DFT results

1. LaAlGe (lanthanum aluminum germanide), thin (110)-oriented layer, thickness: approx. 8 Å: LDA calculated bandgap 0.00 eV
2. (10-10) 2H-zinc sulphide surface, thickness t = 13.1 Å: HSE06@PBE calculated bandgap 3.48 eV [measured: bulk ZnS (2H, P63mc): band gap 3.91 eV (2 K, gap at Gamma)]
3. BiSeCl (bismuth selenochloride) (Pnma): PBEsol calculated bandgap 1.47 eV
4. In4SbAsP2 (P-42m): PBEsol calculated bandgap 0.00 eV
5. (101) Zr2Al surface (I4/mcm), thickness t = 12.7 Å: LDA calculated bandgap 0.00 eV [measured: bulk Zr2Al (phase not stated): band gap 0 eV (metallic, no gap)]
6. YAlO3 (yttrium orthoaluminate) (R-3c), (11-20) face, thickness t = 10.5 Å: PBE0@PBE calculated bandgap 6.53 eV
7. FePdSn2Pb2 (C2): PBE calculated bandgap 0.00 eV
8. TaGe2 (P6222), (0001) surface, 4.5 Å film: r2SCAN+rVV10 calculated bandgap 0.00 eV [measured: bulk TaGe2 (C40, P6222): band gap 0 eV (a metal, no gap)]
9. (100) ordered Cd0.8Zn0.2Te surface (Imm2), thickness t = 4.6 Å: PBE calculated bandgap 2.00 eV [measured: bulk Cd0.8Zn0.2Te (alloy, F-43m): band gap 1.57 eV (300 K, optical transmission cut-on)]
10. MoSSe (P63mc), sheet, 2 layers: PBE+D3(BJ) calculated bandgap 0.86 eV [measured: MoSSe (P3m1): band gap 1.96 eV (film, 1 layer, 13 K, scanning tunnelling spectroscopy)]
11. germanium-III: LDA+SOC calculated bandgap 0.31 eV
12. MgS (magnesium sulphide) (P63mc), (10-10) face, thickness t = 7.0 Å: HSE06@PBE calculated bandgap 3.78 eV
13. Pb (metallic lead), thin (001)-oriented layer, around 7 angstroms thick, outermost lead swapped out for germanium: BLYP calculated bandgap 0.00 eV
14. (11-20) LaY surface (P-6m2), thickness t = 5.3 Å: LDA calculated bandgap 0.00 eV [measured: bulk LaY (phase not stated): band gap 0 eV (a metal, no gap)]
15. (010) Al2GaP2As surface (Imm2), thickness t = 17.6 Å: PBEsol+D3(BJ) calculated bandgap 0.87 eV
16. (100) MnFe5 surface (C2/m), thickness t = 10.2 Å: PBEsol calculated bandgap 0.00 eV